| formula | symmetry | case | method | remark | result | measured |
|---|---|---|---|---|---|---|
| Cd5Se3Te2 | Immm | - | SCAN+rVV10 | - | DOS within ~0.2 eV of EF 0.175 states/eV per atom | - |
| In2BNP2 | Cm, no. 8 | - | GGA-PBEsol | - | DOS within ~0.2 eV of EF 0.064 states/eV per atom; Hill shear modulus 52.02 GPa; Young's modulus (Voigt–Reuss–Hill average) 134.0 GPa; ν_VRH 0.288; polycrystalline longitudinal sound velocity 5.783 km s⁻¹; transverse elastic wave velocity in the polycrystal 3.158 km s⁻¹ | - |
| MoTiSiGe3 | C2, no. 5 | - | AM05 | - | DOS within ~0.2 eV of EF 0.513 states/eV per atom | - |
| PdNb2Te6 | C2/m, no. 12 | - | rVV10 | - | DOS within ~0.2 eV of EF 0.306 states/eV per atom; Hill shear modulus 14.98 GPa; Young's modulus (Voigt–Reuss–Hill average) 39.17 GPa; ν_VRH 0.307 | - |
| ScPdPtSn | F-43m | - | r2SCAN+SOC | - | DOS within ~0.2 eV of EF 0.437 states/eV per atom; mean Fermi velocity ⟨vF⟩ 5.702 10⁵ m/s | - |
| MoPt2-type WPt2 | - | - | rev-vdW-DF2 | - | DOS within ~0.2 eV of EF 0.562 states/eV per atom; mean Fermi velocity ⟨vF⟩ 5.599 10⁵ m/s | - |
| Ru5Rh | P-62m, no. 189 | - | HSE06 hybrid DFT | - | DOS within ~0.2 eV of EF 0.652 states/eV per atom | - |
| Ag2As | P4/nmm, no. 129 | - | rev-vdW-DF2 | - | DOS within ~0.2 eV of EF 0.416 states/eV per atom | - |
| Hf2TaSe3Te3 | P3m1 | -3% biaxial strain in the (0001) plane | r2SCAN meta-GGA | - | DOS within ~0.2 eV of EF 0.402 states/eV per atom | - |
| YCoSi2 | Cmcm | - | MS1 | - | DOS within ~0.2 eV of EF 0.348 states/eV per atom | - |
| L21 TaCo2Al | - | - | r2SCAN+SOC | - | DOS within ~0.2 eV of EF 0.206 states/eV per atom; highest spin moment of any atom 1.163 μ_B; max. abs. orbital moment on a single atom 0.047 μ_B | ordered moment = 0.75 μB (for Co) |
| Ti3NbPd2 | P4/mmm | - | GGA-PBEsol | - | DOS within ~0.2 eV of EF 1.233 states/eV per atom; Hill shear modulus 39.08 GPa; Young's modulus (Voigt–Reuss–Hill average) 108.4 GPa; C11 190.5 GPa; C12 170.0 GPa; C13 120.3 GPa | - |
| Cu2Si | P4/nmm | - | DFT-LDA | - | DOS within ~0.2 eV of EF 0.323 states/eV per atom | - |
| CaAg3Ga2 | Cmmm, no. 65 | - | r2SCAN-L | - | DOS within ~0.2 eV of EF 0.347 states/eV per atom | - |
| CuAuSn | I4mm, no. 107 | - | AM05 | doubtful: the k-mesh, or the interpolation on it, may be too coarse | DOS within ~0.2 eV of EF 0.297 states/eV per atom; mean Fermi velocity ⟨vF⟩ 10.17 10⁵ m/s | - |
| In2Al2PBi3 | R3m, no. 160 | - | r2SCAN meta-GGA | - | DOS within ~0.2 eV of EF 0.082 states/eV per atom | - |
| Cu3Sn | P63/mmc | +3% biaxial strain in the (11-20) plane | DFT-LDA | - | DOS within ~0.2 eV of EF 0.273 states/eV per atom; E_strained − E_unstrained 10.68 meV per atom; mean in-plane stress σ∥ (positive = tensile) 4.421 GPa | - |
| ZrNiCuIn | F-43m | - | HSE06 hybrid DFT | - | DOS within ~0.2 eV of EF 0.289 states/eV per atom; mean Fermi velocity ⟨vF⟩ 5.348 10⁵ m/s; Hill shear modulus 60.76 GPa; Young's modulus (Voigt–Reuss–Hill average) 158.8 GPa; C11 189.6 GPa; C12 111.0 GPa | - |
| CdAg | I41/amd | - | r2SCAN+SOC | - | DOS within ~0.2 eV of EF 0.265 states/eV per atom | - |
| W5Al | P4/mmm, no. 123 | using the Cr5Al cell parameters | DFT-LDA | - | DOS within ~0.2 eV of EF 0.716 states/eV per atom | - |
| BaPd2Si | R-3m, no. 166 | - | optB88-vdW | - | DOS within ~0.2 eV of EF 0.593 states/eV per atom; mean Fermi velocity ⟨vF⟩ 5.735 10⁵ m/s | - |
| Ir5Ni | P4/mmm | - | r2SCAN+SOC | - | DOS within ~0.2 eV of EF 0.943 states/eV per atom | - |
| CaCuB | P-6m2, no. 187 | - | r2SCAN+rVV10 | - | DOS within ~0.2 eV of EF 0.685 states/eV per atom | - |
| Si2CGe | P-4m2, no. 115 | at a pressure of 10 GPa | r2SCAN+D3(BJ)-ATM | - | DOS within ~0.2 eV of EF 0.162 states/eV per atom; mean Fermi velocity ⟨vF⟩ 5.021 10⁵ m/s | - |